With vdW-DF2, we obtain for In4Se5S3 [Cm] (Cm order with 40% unlike pairs) (remark: doubtful: it includes the strain energy of another functional's geometry) a formation energy of -0.30 eV/atom.
Calculations on Nb2Al [I4/mmm] with DFT (PBEsol) yield a formation energy of -0.16 eV/atom.
With hybrid DFT (HSE06), we obtain for Ag3InGa2Se6 [C2/m] (remark: doubtful: it includes the strain energy of another functional's geometry) a formation energy of -0.39 eV/atom.
Calculations on V4N3 [R-3m] with RPA@r2SCAN yield a formation energy of -0.98 eV/atom.
With hybrid DFT (HSE06), we obtain for Sr3Pb5O8 [I4mm] (remark: doubtful: it includes the strain energy of another functional's geometry) a formation energy of -1.61 eV/atom.
Calculations on Ba2TlSbO6 [P4/mmm] with DFT (PBEsol) yield a formation energy of -1.95 eV/atom.
With hybrid DFT (HSE06), we obtain for Rb3K2HgSb2 [R-3m] a formation energy of -0.38 eV/atom.
Calculations on TaAg2Al5 [I4/mmm] with AM05 (remark: doubtful: it includes the strain energy of another functional's geometry) yield a formation energy of -0.14 eV/atom.
With DFT (LDA), we obtain for Pd2AuCuSn4 [P-31m] (remark: doubtful: it includes the strain energy of another functional's geometry) a formation energy of -0.28 eV/atom.
Calculations on Hf2PtNiSi2 [R3m] with DFT (PBEsol) yield a formation energy of -0.91 eV/atom.
With DFT (PBEsol), we obtain for ZrHfCu [P4/nmm] a formation energy of -0.15 eV/atom.
With DFT (PBEsol), we obtain for Ru4CuNi [P3m1] a formation energy of 0.15 eV/atom.
Calculations on SrMg2Ni [Cmcm] with DFT (LDA) (remark: doubtful: it includes the strain energy of another functional's geometry) yield a formation energy of -0.09 eV/atom.
With DFT (r2SCAN), we obtain for Pd12In2AlGa [I4/mmm] (remark: doubtful: it includes the strain energy of another functional's geometry) a formation energy of -0.49 eV/atom.
Calculations on BaCu6As2 [P4/mmm] with AM05 (remark: doubtful: it includes the strain energy of another functional's geometry) yield a formation energy of -0.27 eV/atom.
With optPBE-vdW, we obtain for Ag8SbP2 [C2/m] a formation energy of 0.14 eV/atom.
With DFT (PBEsol), we obtain for Cr2MoZn12 [I4/m] a formation energy of 0.16 eV/atom.
With MACE-MPA-0 (machine-learned potential), we obtain for Sr3Pd [P6322] a formation energy of -0.37 eV/atom.
Calculations on Ga3AlN2As2 [Pm] with PET-MAD-S 1.6 (machine-learned potential) yield a formation energy of -0.31 eV/atom.
Calculations on K3SF [Pm-3m] with DFT (r2SCAN) yield a formation energy of -1.90 eV/atom.
Calculations on CaNiN [P4/mmm] with DFT (r2SCAN) yield a formation energy of -0.74 eV/atom.
Measurements on CeNi (Cmcm) find a formation enthalpy of -60.6 kJ/mol (powder, high-temperature direct synthesis calorimetry). With hybrid DFT (HSE06), we obtain for CeNi [Cmcm] a formation energy of -0.30 eV/atom.
Calculations on AgRu [Pm-3m] with DFT (PBEsol) yield a formation energy of 0.88 eV/atom.
With DFT (PBEsol), we obtain for Ti3P [I-4] a formation energy of -0.92 eV/atom.